Simulation summary

Compound	Space group	Theory	T_c (aniso. Eliashberg) [K]	expt.
As3BiPd4	Imm2, no. 44	anisotropic Eliashberg theory in PBEsol	0.7	-
ZnZr	Pm-3m, no. 221	anisotropic Eliashberg theory in PBEsol	0.0	-
DyRhBi	F-43m	anisotropic Eliashberg theory in PBEsol	1.4	-
Ba2BiCd	Fm-3m, no. 225	anisotropic Eliashberg theory in PBEsol	3.0	-
GePtZn	F-43m, no. 216	anisotropic Eliashberg theory in PBEsol	4.9	-
CaN2Ta	R-3m, no. 166	anisotropic Eliashberg theory in PBEsol	11.4	-
LaSi2 (lanthanum disilicide)	P6/mmm, no. 191	anisotropic Eliashberg theory in PBEsol	10.5	LaSi2 (I41/amd): superconducting temperature 2.3 K (from the heat capacity)
Cu4InZr	F-43m, no. 216	anisotropic Eliashberg theory in PBEsol	0.2	-